compound & symmetry & case & functional & remark & volume [Å³ per atom] & observed \\
\hline
FeSrSb2O6 & No. 146 & - & DFT-HSE06 & doubtful: the run may have ended in a false, metastable or unconverged electronic or spin state & 15.1 & - \\
Cd4Hg2S3Se3 & No. 156 & -0.8% biaxial strain parallel to (0001) & PET-MAD-S 1.6 (machine-learned potential) & - & 27.1 & - \\
CoRu2Ni3Si6 & P4mm & - & DFT-PBEsol & - & 11.8 & - \\
PbPd6Bi intermetallic & No. 123 & - & SevenNet-0 (machine-learned potential) & - & 17.7 & - \\
CaAu4P2 (calcium gold phosphide) & No. 166 & - & PET-MAD-S 1.6 (machine-learned potential) & - & 19.1 & - \\
Pt3Al intermetallic & No. 139 & - & PET-OMAD-S (machine-learned potential) & - & 14.7 & - \\
NbRu8 intermetallic & No. 139 & - & GFN1-xTB (tight binding) & - & 14.3 & - \\
SrAgSb (strontium silver antimonide) & No. 187 & - & vdW-DF3-opt2 & - & 28.1 & SrAgSb (P63/mmc): volume = 27.93 Å³/atom (diffraction) \\
Hf4FeZn3 intermetallic & No. 123 & FM & DFT-PBEsol & - & 16.7 & - \\
VHfNbS6 & R3 & - & rev-vdW-DF2 & - & 19.4 & - \\
KNaZn3O4 (potassium sodium zinc oxide) & No. 8 & +0.75% biaxial strain parallel to (001) & DFT-r2SCAN & - & 13.5 & - \\
C6Cl4O2 & P21/c & at 4.5 GPa & vdW-DF-C09 & - & 13.2 & C6Cl4O2 (P21/c) at ambient pressure: volume = 17.01 Å³/atom (100 K, diffraction) \\
LaLuAl2O6 (lanthanum lutetium aluminum oxide) & No. 123 & under 12 GPa pressure & PET-OMAD-S (machine-learned potential) & - & 9.8 & - \\
Cd2OSe & No. 122 & - & DFT-HSE06 & - & 21.8 & - \\
ZnTiN2 (zinc titanium nitride) & No. 141 & - & TM & - & 9.8 & - \\
HfMnGa intermetallic & No. 107 & - & DFT-r2SCAN & - & 15.3 & - \\
Ag7Al intermetallic & No. 225 & - & HISS & - & 17.3 & - \\
Pd3Zn2In intermetallic & No. 123 & uniaxial [100] strain of -1.2% & DFT-r2SCAN & - & 15.2 & - \\
CuNbO3 (copper niobium oxide) & No. 14 & - & DFT-PBEsol & - & 10.9 & CuNbO3 (C2/m): volume = 13.54 Å³/atom (diffraction) \\
PtTiSe2Te2 & No. 8 & - & r2SCAN+rVV10 & - & 24.4 & - \\
Pb3Nb2TiO9 & P-3m1 & - & HISS & - & 12.7 & - \\
SrPbSn2O6 (strontium lead tin oxide) & No. 121 & +1.5% biaxial strain parallel to (100) & DFT-HSE06 & - & 13.6 & - \\
TiMoCo6 intermetallic & No. 139 & - & EAM (force field) & - & 12.5 & - \\
cubic potassium hexachlorostannate & - & uniaxial [110] strain of -0.75% & PET-MAD-S 1.6 (machine-learned potential) & - & 27.7 & unstrained K2SnCl6 (Fm-3m): volume = 27.64 Å³/atom (diffraction) \\